| Formula | Symmetry | System | lab value | Theory | Result |
|---|---|---|---|---|---|
| BeMgS$_4$Zn$_2$ | #111 | ε$_{biax}$ = -1.5% in the (100) plane | - | r²SCAN | unit-cell parameter c 5.182 angstrom; calculated density 3.256 g/cm³; average nearest-neighbour interatomic distance 2.221 angstrom; shortest S–neighbor distance in the first coordination shell 2.142 angstrom; maximum first-shell bond length around sulfur 2.399 angstrom; out-of-plane strain normal to (100) 1.639 % |
| zinc sulfide | #186 | +0.5% axial strain in the [1-100] direction | unstrained ZnS (16-layer polytype, P63mc): a = 3.82, c = 50.08 Å (diffraction); unstrained ZnS (phase not stated): density = 4.08 g/cm³ (CVD material) | HSE | unit-cell parameter c 50.08 angstrom; calculated density 4.044 g/cm³; average nearest-neighbour interatomic distance 2.350 angstrom; shortest Zn–neighbor distance in the first coordination shell 2.349 angstrom; maximum first-shell bond length around zinc 2.354 angstrom; avg. transverse strain ε$_T$ -0.141 % |
| Cd2SnGeP4 | I-4 | +2.4% biaxial strain in the (100) plane | - | HSE | unit-cell parameter c 11.50 angstrom; calculated density 4.574 g/cm³; average nearest-neighbour interatomic distance 2.437 angstrom; shortest Sn–neighbor distance in the first coordination shell 2.529 angstrom; maximum first-shell bond length around tin 2.539 angstrom; out-of-plane strain normal to (100) -2.501 % |
| kesterite copper zinc germanium sulfide | #82 | ε$_{biax}$ = +1.5% in the (110) plane | unstrained Cu2ZnGeS4 (I-4): a = 5.342, c = 10.51 Å (X-ray diffraction); unstrained Cu2ZnGeS4 (wurtz-stannite, Pmn21): density = 4.346 g/cm³ (300 K, X-ray) | HSE | unit-cell parameter c 10.72 angstrom; calculated density 4.231 g/cm³; average nearest-neighbour interatomic distance 2.284 angstrom; shortest Zn–neighbor distance in the first coordination shell 2.354 angstrom; maximum first-shell bond length around zinc 2.363 angstrom; out-of-plane strain normal to (110) -1.029 % |